{"formula": "Ag2Ba2SSe4Zr", "sg": "Cm", "xc": "PET-OMAD-S (machine-learned potential)", "V/N [Å³ per atom]": 25.3}
{"formula": "Ni5PdSe2Te6", "sg": "R3m", "case": "1.5 GPa", "xc": "GGA-PBEsol", "V/N [Å³ per atom]": 20.2}
{"formula": "CCl2F3I", "sg": "Cmce", "case": "-2.4% uniaxial strain along [001]", "xc": "r2SCAN+D3(BJ)", "V/N [Å³ per atom]": 20.9}
{"formula": "CCa6Cl6Te", "sg": "P4/mmm", "xc": "MS-B86bl", "V/N [Å³ per atom]": 28.1}
{"formula": "Rh3SnTa12", "sg": "Fm-3", "xc": "r²SCAN", "V/N [Å³ per atom]": 17.4}
{"formula": "MoSSe2TeW", "sg": "P3m1", "case": "biaxial ε_∥ = -1%, (0001) plane", "xc": "PET-MAD-S 1.6+D3(BJ) (machine-learned potential)", "V/N [Å³ per atom]": 20.7}
{"formula": "CdCu4HgSn2Te8", "sg": "Amm2", "case": "8 GPa", "xc": "SOGGA", "V/N [Å³ per atom]": 26.0}
{"formula": "CoTa2", "sg": "I4/mcm", "xc": "PET-OMAD-S (machine-learned potential)", "V/N [Å³ per atom]": 15.1, "experiment": "volume = 15.49 Å³/atom (diffraction)"}
{"formula": "Al2Ga3P4Sb", "sg": "Imm2", "case": "biaxial ε_∥ = +1.5%, (001) plane", "xc": "HSE", "V/N [Å³ per atom]": 22.3}
{"formula": "CH4N2Se", "sg": "Pmc2_1", "xc": "rVV10", "V/N [Å³ per atom]": 11.8}
{"formula": "Ba2Sr4N3H3", "sg": "C2/m", "case": "+1.5% biaxial strain in the (010) plane", "xc": "GGA-PBEsol", "V/N [Å³ per atom]": 20.3}
{"formula": "BCo6PbSn", "sg": "P4/nmm", "xc": "GGA-PBEsol", "V/N [Å³ per atom]": 11.8}